DFT results

Formula	Symmetry	Case	Method	Remark	Result	experiment
HfTa2N	P4/nmm	-	vdW-DF	-	volume per atom 15.7 Å³ per atom	-
Ba2SrLa3Ca6	I4mm	+3% equibiaxial strain in (110), other strain components zero	CHGNet 0.3.0 (machine-learned potential)	-	lowest q = 0 optical phonon frequency ν_opt (minus sign if imaginary) 31.06 cm⁻¹	-
CsBeP	P4/nmm	-	r²SCAN	without LO-TO splitting	highest phonon wavenumber at q = 0 (without LO–TO splitting) 554 cm⁻¹	-
LiTaPtCd	F-43m	-	RPA@r²SCAN	-	E_form -0.33 eV/atom	-
Sc2Cd2C	R-3m	-	r²SCAN	-	ρ × λ parallel to the c axis 19.20 10⁻¹⁶ Ω m²	-
MnPt5	Cmmm	-	HSE03	-	mean density of states in a window of roughly ±0.2 eV centred on E_F 0.524 states/eV per atom; spin polarization P close to the Fermi level 13.63 %; largest local spin magnetic moment μ_spin 4.351 Bohr magnetons	-
NaO2Cl	Cmcm	-	SevenNet-l3i5 (machine-learned potential)	doubtful: it relaxed to a cell whose proportions differ from the given one's by over 8%; without LO-TO splitting	highest phonon wavenumber at q = 0 (without LO–TO splitting) 779 cm⁻¹	-
cubic SnO2	Pa-3	-	GGA-PBEsol	-	volume per atom 11.1 Å³ per atom	SnO2 (P42/mnm): volume = 11.92 Å³/atom (diffraction)
HgSb2	P-3m1	-	HSEsol	-	volume per atom 27.6 Å³ per atom	-
Mg2ZnO3	P-3m1	cell parameters taken from Mg2CdO3	DD-r²SCANH	-	calculated lowest direct bandgap 5.557 eV	-
CsAlSeS	Ama2	ε_[001] = +0.5%, uniaxial	r²SCAN50	-	volume per atom 36.0 Å³ per atom	-
tetragonal YOF	P4/nmm	-	GGA-PBEsol	-	volume per atom 13.1 Å³ per atom	YOF (R-3m): volume = 13.10 Å³/atom (diffraction)